Formula  Space group  Case  Method  Remark  Result  measured
zinc-blende AlP  F-43m, No. 216  -  GGA-PBE  -  Poisson's ratio from the Hill-averaged bulk and shear moduli 0.261; longitudinal wave speed cL in a polycrystal 7.952 km s⁻¹; polycrystalline shear wave velocity 4.525 km s⁻¹; Debye temperature from elastic constants 544.0 K  Debye temperature 687 K (300 K)
vacancy-ordered double perovskite Cs2TiCl6  -  -  r²SCAN  -  calculated Eg 2.59 eV  Cs2TiCl6 (Fm-3m): optical gap 2.54 eV (film, optical absorption onset)
KYS2  R-3m, No. 166  -  GLLB-SC  -  directionally averaged hole effective mass (harmonic mean) 0.670 m_0  -
LiZnP  F-43m, No. 216  -0.5% uniaxial strain along [001]  GGA-PBEsol  without LO-TO splitting  maximum zone-center phonon frequency (no LO-TO splitting) 389 1/cm  unstrained LiZnP (F-43m): highest zone-centre phonon 363 cm⁻¹ (Raman scattering)
Al2GaN3  P-3m1, No. 164  -  GGA-PBEsol  -  wavenumber of the lowest-lying optical phonon at the Brillouin zone centre (negative if imaginary) 168.2 1/cm; mean κ_lat (T = 300 K) 19.73 W/(m·K); κL perpendicular to c at 300 K 21.17 W/(m·K); c-axis κ_lat at 300 K 16.85 W/(m·K); direction-averaged lattice contribution to the thermal conductivity at 300 K with every element isotopically pure 19.85 W/(m·K)  -
K  Im-3m, No. 229  -1.6% biaxial strain in the (110) plane  GGA-PBE  -  mean atomic volume 63.0 A^3/atom  unstrained K (Im-3m): volume 72.23 Å³/atom (78 K, diffraction)
NaPF6  Fm-3m, No. 225  +1.5% biaxial strain in the (001) plane  CHGNet 0.3.0 (machine-learned potential)  -  mean atomic volume 15.7 A^3/atom  unstrained NaPF6 (Fm-3m): volume 13.79 Å³/atom (diffraction)
Mo2IrCu  P4mm, No. 99  -  GGA-PBEsol  -  mean atomic volume 14.2 A^3/atom  -
SnS  P4_2/mmc, No. 131  -  r²SCAN  -  mean atomic volume 26.3 A^3/atom  SnS (Pnma): volume 24.54 Å³/atom (diffraction)
Y2C  R-3m, No. 166  at 4.5 GPa  PW91  -  density of states within about 0.2 eV of the Fermi energy 0.918 states/eV per atom; mean carrier speed at the Fermi energy 2.284 10⁵ m/s  -
TaWGe4  P4/mmm, No. 123  -  GGA-PBE  -  density of states within about 0.2 eV of the Fermi energy 0.286 states/eV per atom  -
bcc Na  -  +0.5% biaxial strain in the (110) plane  PET-MAD-S 1.6 (machine-learned potential)  -  mean atomic volume 37.8 A^3/atom  unstrained Na (Im-3m): volume 37.98 Å³/atom (78 K, diffraction)
PbTiS3  P4mm, No. 99  -  SevenNet-0 (machine-learned potential)  -  mean atomic volume 24.7 A^3/atom  -
LaMg2  Fd-3m, No. 227  -  PET-OMAD-S (machine-learned potential)  -  elastic tensor component C11 54.40 GPa; elastic tensor component C12 24.48 GPa; elastic tensor component C44 -0.90 GPa  -
MoWC2  P-3m1  -  GGA-PBE  doubtful  mean carrier speed at the Fermi energy 3.588 10⁵ m/s  -
Li2ZrN2  P-3m1, No. 164  +1% uniaxial strain along [11-20]  LAK  -  calculated lowest direct band-gap energy E_dir 3.008 eV  -
CdGeN2  R-3m  -  GGA-PBEsol  -  mean atomic volume 11.0 A^3/atom  -
Li  Im-3m  +0.8% biaxial strain in the (001) plane  rev-vdW-DF2  -  mean atomic volume 20.3 A^3/atom  unstrained Li (Im-3m): volume 21.61 Å³/atom (293 K, diffraction)
NaAlSi  P4/nmm, No. 129  -  GGA-PBEsol  -  formation energy -0.09 eV per atom  -
SiSn  P63mc  +0.75% biaxial strain in the (0001) plane  AM05  -  energy difference ΔE with respect to the unstrained lattice 1.075 meV atom⁻¹; mean biaxial stress (tension positive) 0.973 GPa  -
zinc-blende MgSe  F-43m  -  revTPSS  -  mean atomic volume 26.6 A^3/atom  -
NaYSe2  R-3m, No. 166  -  PBEsol on HSE06 bands+SOC  -  mobility of holes parallel to the basal plane at T = 300 K 43.66 cm2/V·s; hole mobility μh along [001] at 300 K 10.36 cm2/V·s; μh (strain-plane average, 300 K) 43.66 cm2/V·s; out-of-plane hole mobility at 300 K (normal to the strain plane) 10.36 cm2/V·s  -
ScAl2N3  I-4m2, No. 119  -1% uniaxial strain along [110]  SevenNet-0 (machine-learned potential)  -  energy difference ΔE with respect to the unstrained lattice 0.418 meV atom⁻¹; axial stress under uniaxial loading (tensile positive) -1.097 GPa  -
CaMg2Sb2  P-3m1, No. 164  -  HSE06@PBE  -  calculated Eg 1.33 eV  -
hexagonal WC  -  +3% biaxial strain in the (0001) plane, other dimensions held  GGA-PBEsol  -  ab-plane ρ × λ 21.45 10⁻¹⁶ Ω m²; c-axis resistivity scaling figure of merit (ρ0λ) 33.23 10⁻¹⁶ Ω m²; energy difference ΔE with respect to the unstrained lattice 52.66 meV atom⁻¹; mean biaxial stress (tension positive) 25.31 GPa  -
GaAl3N4  P-4m2  -  GGA-PBEsol  without LO-TO splitting  maximum zone-center phonon frequency (no LO-TO splitting) 812 1/cm  -
V2TaNbC4  P4/mmm, No. 123  -  GGA-PBEsol  doubtful; without LO-TO splitting  maximum zone-center phonon frequency (no LO-TO splitting) 757 1/cm  -
rock-salt YS  -  +2% uniaxial strain along [110]  r²SCAN  -  density of states within about 0.2 eV of the Fermi energy 0.437 states/eV per atom; mean carrier speed at the Fermi energy 8.947 10⁵ m/s; unscreened plasma energy averaged over polarisation directions 6.817 eV; ⟨ρλ⟩ (orientational average) 10.22 10⁻¹⁶ Ω m²; energy difference ΔE with respect to the unstrained lattice 1.993 meV atom⁻¹; axial stress under uniaxial loading (tensile positive) 1.653 GPa  -
antiperovskite Ni3CdN  -  +3% biaxial strain in the (001) plane  GGA-PBE  -  density of states within about 0.2 eV of the Fermi energy 0.671 states/eV per atom; energy difference ΔE with respect to the unstrained lattice 17.66 meV atom⁻¹; mean biaxial stress (tension positive) 7.657 GPa  -
B2 RuAl  Pm-3m, No. 221  -  LDA  -  density of states within about 0.4 eV of the Fermi energy 0.710 states/eV per atom; unscreened plasma energy averaged over polarisation directions 7.994 eV; ⟨ρλ⟩ (orientational average) 5.468 10⁻¹⁶ Ω m²  -
antifluorite Na2S  Fm-3m  -  GGA-PBEsol  -  calculated Eg 2.42 eV  -
Al3AsSb2  P3m1, No. 156  -  GGA-PBEsol  without LO-TO splitting  maximum zone-center phonon frequency (no LO-TO splitting) 354 1/cm  -